First-principles data

* β-magnesium molybdate, biaxially strained by -2.25% in the (001) plane: PBEsol0 calculated E$_g$ 5.98 eV [observed: unstrained MgMoO4 (C2/m): band gap = 4.97 eV (single crystal, optical absorption edge)]
* triclinic C$_4$H$_5$N$_3$S (space group P-1): SOGGA11 electron effective mass 2.37 mₑ
* OsO4 (space group I-42m): evGW0@r2SCAN calculated E$_g$ 7.25 eV
* orthorhombic ordered In$_{0.125}$Ga$_{0.625}$Al$_{0.25}$P$_{0.25}$As$_{0.75}$ (space group Fmm2), biaxially strained by -4.5% in the (001) plane: PET-OMat-S (machine-learned potential) cell volume per atom 22.5 A^3/atom
* tetragonal Cs$_2$MnF$_5$ (space group P4/mmm): HSE06 hybrid DFT (remark: not the ground state) maximum spin magnetic moment on a single atom 3.768 μ_B
* tetragonal W$_8$Zn (space group I4/mmm): PET-OMat-S (machine-learned potential) C$_{44}$ 109.2 GPa, isotropic Poisson ratio (VRH) 0.337, polycrystalline longitudinal elastic wave velocity v$_l$ 4.640 km s⁻¹, transverse sound velocity v$_t$ of the polycrystalline aggregate 2.301 km s⁻¹, θ$_D$ from elastic constants 304.9 K
* rhombohedral Sr$_2$LaTaO$_6$ (space group R-3): HLE17 calculated E$_g$ 3.59 eV
* monoclinic SrMg$_4$O$_5$ (space group C2/m), (001) biaxial strain, ε$_∥$ = +4.5%, ε$_⊥$ = 0: mBJ calculated E$_g$ 5.00 eV
* monoclinic CuMoO$_4$ (copper molybdate) (space group C2/c): HSE06 hybrid DFT calculated E$_g$ 2.45 eV
* cubic Ge$_7$C (space group P-43m), (111) biaxial strain, ε$_∥$ = +1.6%, ε$_⊥$ = 0: GGA-PBEsol average DOS within approximately ±0.2 eV of the Fermi level 0.099 states/eV per atom, ΔE vs. the undeformed cell 6.021 meV atom⁻¹, mean in-plane stress σ$_∥$ (positive = tensile) 3.054 GPa
* orthorhombic strontium molybdate(IV), +1.5% [001] uniaxial strain: r2SCAN meta-GGA ΔE vs. the undeformed cell 1.682 meV atom⁻¹, uniaxial stress σ (positive in tension) 2.993 GPa
* BaMg2As2O8 (space group R-3): revM06 calculated E$_g$ 7.84 eV
* tetragonal SrRu$_2$Pb$_2$ (space group I4/mmm): GGA-PBEsol lowest optical-branch frequency at the BZ center (negative for an imaginary mode) -34.16 cm-1
* Cd6SSeTe4 (space group Cm): Stillinger-Weber (force field) (remark: without LO-TO splitting) maximum zone-center phonon frequency (no LO-TO splitting) 322 cm-1
* orthorhombic ordered Ba$_{0.25}$Sr$_{0.5}$Ca$_{0.25}$S (space group Cmmm), biaxially strained by -2% in the (001) plane: PBEsol+D3 hole conductivity effective mass (directional harmonic mean) 0.476 mₑ, ΔE vs. the undeformed cell 7.305 meV atom⁻¹, mean in-plane stress σ$_∥$ (positive = tensile) -2.292 GPa
* tetragonal Hf$_3$Mn$_2$Pd (space group P4/mmm): optB88-vdW (remark: doubtful: it includes the strain energy of another functional's geometry) formation energy from the elements -0.43 eV/atom
* cubic RhPtAl$_2$ (space group Fm-3m), lattice parameters set to RhNiAl$_2$ values: HSE12s average DOS within approximately ±0.2 eV of the Fermi level 0.472 states/eV per atom, Fermi velocity averaged over the Fermi surface 6.780 10⁵ m/s
* PdCu5P (space group P4/mmm): revTPSS formation energy from the elements -0.01 eV/atom
* cubic USi$_3$ (uranium trisilicide) (space group Pm-3m): rVV10 cell volume per atom 16.6 A^3/atom [observed: volume = 16.44 Å³/atom (diffraction)]
* tetragonal ordered PbSe$_{0.8}$Te$_{0.2}$ (space group I4/mmm): HSE06 hybrid DFT calculated E$_g$ 0.66 eV
* orthorhombic ordered Ti$_2$IrSi$_{1.5}$Ge$_{0.5}$ (space group Immm): r2SCAN meta-GGA ρ 8.214 g/cm³, mean nearest-neighbor separation 2.462 Å, unit cell dimension a 7.837 Å, unit-cell edge length b 8.663 Å, lattice constant c 8.728 Å
* trigonal BeCdHgSe$_3$ (space group P3m1): HSE06 hybrid DFT calculated smallest direct gap 1.227 eV, hole conductivity effective mass (directional harmonic mean) 0.271 mₑ
* tetragonal Pb$_2$CuInO$_3$S (space group P4/nmm): GGA-PBEsol median photon energy of the optical transitions 3.612 eV
* orthorhombic HfO$_2$ (hafnium oxide) (space group Pbca): DFT-LDA hole conductivity effective mass (directional harmonic mean) 1.681 mₑ